Calculated properties

| Formula | Space group | Case | Method | Remark | Theoretical electronic band gap [eV] | observed |
|---|---|---|---|---|---|---|
| CsOsF6 | R-3m | - | HSE06 hybrid DFT | - | 3.65 | - |
| BaSrFe4O8 | P-31m | - | PBEsol+DMFT | not the ground state | 3.77 | - |
| Sc2Pd9Ga | P4/mmm | - | HISS | - | 0.00 | - |
| TlUF6 | R-3, #148 | - | HSE06 hybrid DFT | - | 4.35 | - |
| Ca3CdNb2O9 | P-3m1, #164 | - | AM05 | - | 2.74 | - |
| Li2ZnGeS4 | Aem2 | - | HSE06 hybrid DFT | - | 3.87 | Li2ZnGeS4 (β, monoclinic, Pc): band gap 3.49 eV |
| LaSn2BiO6 | R-3, #148 | in the unit cell of LaSn2TaO6 | LAK | - | 1.76 | - |
| InYAl2N4 | P3m1, #156 | -1.5% equibiaxial strain in (0001) | evGW@r2SCAN | - | 2.64 | - |
| Ba6SSe3Te2 | C2/m, #12 | -1.6% equibiaxial strain in (100) | HSE06 hybrid DFT | - | 2.41 | - |
| In5AlP4As2 | P3m1, #156 | +1% equibiaxial strain in (11-20) | r2SCAN+D3(BJ) | - | 0.59 | - |
| Sr3Zn | P4/mmm, #123 | +1% equibiaxial strain in (001) | vdW-DF2 | - | 0.00 | - |
| lanthanum tantalate | Cmc2_1, #36 | uniaxial [100] strain of +3% | optB88-vdW | - | 3.03 | - |
| ordered HfTe0.25Se0.75 | C2, #5 | +1.6% equibiaxial strain in (010) | DFT (PBEsol) | - | 0.00 | - |
| AsP | C2/m | at 0.5 GPa | HSE06 hybrid DFT | - | 0.00 | P0.5As0.5 (alloy, Cmce) at ambient pressure: band gap 0.26 eV (absorption edge from polarised infrared reflection) |
| SnPtO4 | P2/m, #10 | - | GW (G0W0@r2SCAN) | - | 1.56 | - |
| Hf3FeRh2 | P4/mmm, #123 | - | MS2 | - | 0.00 | - |
| Ti2SnPtS8 | P3m1, #156 | biaxially strained by -2.4% in the (0001) plane, cell otherwise fixed | MN15 | - | 2.36 | - |
| PbCl2-type tin(II) chloride | - | - | r2SCAN meta-GGA | - | 2.96 | band gap 3.9 eV |
| Fe2PdB2 | P4/mbm, #127 | - | DFT-LDA | - | 0.00 | - |
| CrGaBr2F | P4/mmm | no spin | DFT-LDA | - | 0.00 | - |
| IrNiSi4 | R-3m, #166 | uniaxial [0001] strain of +1.6% | LAK | - | 0.00 | - |
| Pb4Mg2Se5Te | P-3m1, #164 | - | r2SCAN meta-GGA | - | 0.68 | - |
| BeMgO2 | I-42d | - | RS-DDH | - | 7.87 | - |
| Gd2Pd6In | P-3m1 | - | SOGGA | - | 0.00 | - |
| yttrium pyrogermanate | C2/c, #15 | - | mBJ | - | 6.24 | - |
| B4 magnesium selenide | - | -2.25% strain along the [11-20] axis, no transverse cell relaxation | MN15 | - | 4.83 | unstrained MgSe (zinc blende, F-43m): band gap 4.05 eV (300 K) |
| Bi5SiS4 | I4/m, #87 | - | HISS | - | 0.00 | - |
| vanadium monosulfide | P6_3mc, #186 | moments aligned in the same direction | HSE06 hybrid DFT | - | 0.00 | - |
| Ru2FeAl | Fm-3m, #225 | - | HISS | not the ground state | 0.00 | - |
| Li2YScS4 | P2/m | on the lattice of Li2YScSe4 | r2SCAN meta-GGA | - | 2.36 | - |
| palmierite-type strontium orthovanadate | - | biaxially strained by +3% in the (0001) plane, cell otherwise fixed | HSE06 hybrid DFT | - | 5.31 | unstrained Sr3V2O8 (R-3m): band gap 3.45 eV (powder, 295 K, UV-visible diffuse reflectance) |
| Hf6CoTe2 | P-62m, #189 | - | r2SCAN+rVV10 | - | 0.00 | - |